First-principles data

Formula & Space group & System & Method & Remark & Result & observed \\
\hline
CaGe & #63 & (001) surface plane, film thickness 7.9 Å & DFT-r2SCAN & - & work function 3.5 eV & - \\
ordered Hf$_{0.5}$Zr$_{0.5}$O$_2$ & #88 & - & DFT-PBEsol & - & mean electronic relative permittivity 5.365; long-wavelength refractive index (mean over directions) 2.316; birefringence (extraordinary less ordinary index) -0.115 & - \\
In2GaAlSb4 & R3m & (11-20) surface, 6.8 Å film & revPBE & - & ionization energy 4.5 eV & - \\
chalcopyrite CuTlSe$_2$ & - & (110) surface plane, film thickness 4.1 Å & DFT-r2SCAN & - & ionization energy 5.0 eV & - \\
GeCSi6 & Cm & (010) surface, 5.5 Å film & DFT-PBEsol & doubtful: the cells may differ in a second way, such as a distortion that only some of them made, so their differences needn't come from the stated change & work function 4.9 eV & - \\
HfNi$_2$Si$_2$ & #139 & (100) surface plane, film thickness 5.6 Å & DFT-PBEsol & - & work function 4.7 eV & - \\
Sr$_5$Sb$_2$PO$_{12}$ & #2 & - & DFT-PBEsol & - & energy of formation -2.3 eV/atom & - \\
ZrWSi & P-62m & - & DFT-PBE & - & density 9.930 g/cm³; mean distance to the nearest neighbour 2.642 Å; lattice constant a 7.072 Å; lattice constant c 3.511 Å; mean distance from W to its 12 nearest neighbours 2.901 Å & - \\
Ta$_2$O$_5$ & #65 & - & DFT-r2SCAN & - & volume 14 Å³/atom & Ta2O5 (Pmmm): volume 12.73 Å³/atom (diffraction) \\
NbMoW$_2$Se$_8$ & #25 & - & rVV10 & - & energy of formation -0.6 eV/atom & - \\
chalcopyrite CuInSe2 & I-42d & (110) surface, 6.2 Å film & HSEsol & - & ionization energy 5.9 eV & CuInSe2 (I-42d): ionisation energy 5.65 eV (single crystal, (011) face, photoelectron spectroscopy) \\
double perovskite Cs$_2$NaScF$_6$ & - & - & DFT-PBEsol & - & density 4.375 g/cm³; mean distance to the nearest neighbour 2.277 Å; lattice constant a 8.793 Å; mean distance from Cs to its 12 nearest neighbours 3.114 Å & a = 8.853 Å (cubic, perovskite-related) \\
AgCuAs2S2 & Pmn21 & neutral Cu-on-Ag antisite, 24-atom cell, from the pure elements & DFT-PBEsol & doubtful: it includes the strain energy of another functional's geometry & defect formation energy -0.1 eV & - \\
Ti$_3$CoNi$_4$Si$_4$ & #6 & neutral Ni monovacancy (V$_{Ni}$) (site 2 of 4), 24 atoms per supercell & DFT-PBEsol & - & mean outward shift of the defect site's first shell of neighbours -0.027 Å; largest shift of a host atom 0.192 Å & - \\
MoGaSi & #153 & (0001) surface plane, film thickness 11.0 Å & RPBE & - & work function 4.0 eV & - \\
SiGe5N8 & Pm & neutral Ge vacancy (site 2 of 5), 28-atom cell & DFT-r2SCAN & - & theoretical widest gap near the Fermi level 1.511 eV; theoretical gap between filled and empty levels 0.000 eV & - \\